DFT results

According to GGA-PBE, a two-dimensional (2D) nanosheet of Pt3HfS3Te3Se2 (remark: doubtful) has a work function φ of 4.62 eV.
At the LDA level, a two-dimensional (2D) nanosheet of 1T'-MoTe2 (1L) shows a work function φ of 4.66 eV. As measured, MoTe2 (1T' (monoclinic), P21/m) has a work function of 4.5 eV (film, UPS).
According to GGA-PBE, the (110) surface plane of Cu2CoTi (Pmmm) (film thickness 6.5 Å) has a work function φ of 4.43 eV.
At the GGA-PBE level, a (100) surface slab of FeLiAs (approx. thickness 8 Å, Cd instead of the outermost Li) shows a work function φ of 4.36 eV.
According to r²SCAN, the (101) surface plane of Ni2B (I4/mcm) (film thickness 4.8 Å) has a work function φ of 4.97 eV.
At the LDA level, the (100) surface of NiZnAl4 (I422) (9.1 Å film) shows a work function φ of 4.20 eV.
According to PBE+D3(BJ)-ATM+SOC, the (10-10) surface plane of PtSb2 (P-3m1) (film thickness 10.4 Å) has a work function φ of 4.46 eV.
According to GGA-PBE, a (110) surface slab of Au (approx. thickness 13 Å, Pd instead of the outermost Au) has a work function φ of 4.61 eV.
According to GGA-PBE, the (010) surface of W2GeSi3 (Cmmm) (4.0 Å film) has a work function φ of 4.45 eV.
According to r²SCAN, the (010) surface plane of TiGe2 (Immm) (film thickness 7.0 Å) has a work function φ of 4.26 eV.
According to GGA-PBE, the (010) surface plane of W5Mo (Cmmm) (film thickness 13.5 Å) has a work function φ of 4.85 eV.
At the GGA-PBE level, the (110) surface plane of MgTi (Pm-3m) (film thickness 14.1 Å) shows a work function φ of 2.98 eV.
According to r2SCAN+rVV10, the (001) surface plane of rock-salt CrTe (film thickness 8.6 Å) has a work function φ of 4.01 eV.
At the LDA level, the (110) surface plane of Cd2SSe (P4/mmm) (film thickness 8.2 Å) shows a work function φ of 5.27 eV.
According to GGA-PBEsol, the (010) surface plane of SnSi3CGe3 (Cm) (film thickness 9.6 Å) has a work function φ of 4.68 eV.
At the GGA-PBE level, the (001) surface plane of Al4Ti (Immm) (film thickness 7.0 Å) shows a work function φ of 4.60 eV.
At the r²SCAN level, the (001) surface plane of B20 RhSi (P213) (film thickness 4.7 Å) shows a work function φ of 4.55 eV.
According to r²SCAN, the (100) surface plane of Hf6CN5 (C2/m) (film thickness 20.3 Å) has a work function φ of 2.07 eV.
According to GGA-PBE, a (110) surface slab of TaC (approx. thickness 10 Å, V instead of the outermost Ta) has a work function φ of 4.40 eV.
According to LDA, a two-dimensional (2D) nanosheet of ZnTa2S4 (P-3m1) (2L) has a work function φ of 5.57 eV.
At the GGA-PBEsol level, the (11-20) surface plane of BiIn2 (P-6m2) (film thickness 5.4 Å) shows a work function φ of 4.02 eV.
According to r2SCAN+rVV10, the (100) surface of AgAl5 (C2/m) (21.0 Å film) has a work function φ of 4.13 eV.
According to GGA-PBEsol, the (100) surface plane of IrRu3 (Imm2) (film thickness 4.0 Å) has a work function φ of 4.74 eV.
According to r²SCAN, the (110) surface plane of SnCuAs2 (I-42d) (film thickness 8.2 Å) has a work function φ of 4.91 eV.
According to r²SCAN, the (100) surface plane of In4CuAg (I422) (film thickness 6.9 Å) has a work function φ of 4.15 eV.
According to GGA-PBEsol, the (0001) surface plane of Al3Cu2 (P-3m1) (film thickness 10.0 Å) has a work function φ of 4.27 eV.
According to GGA-PBEsol, the (100) surface plane of CuZrSiAs (P4/nmm) (film thickness 7.3 Å) has a work function φ of 4.60 eV.
According to LDA, the (001) surface of WCr2Si6 (C222) (6.4 Å film) (remark: doubtful) has a work function φ of 4.62 eV.
According to GGA-PBEsol, the (001) surface plane of fcc NiH (film thickness 5.6 Å) has a work function φ of 4.95 eV.
According to r²SCAN, a (111) surface slab of AlZr3 (~8 Å thick) has a work function φ of 4.06 eV.
According to revPBE, the (001) surface of rock-salt TiC (Fm-3m) (8.6 Å film) has a work function φ of 4.32 eV. Experimentally, it has a work function of 3.8 eV ((001) face, experiment quoted from Oshima et al.).
At the GGA-PBE level, the (10-11) surface plane of CuAu4 (R-3m) (film thickness 5.0 Å) shows a work function φ of 5.11 eV.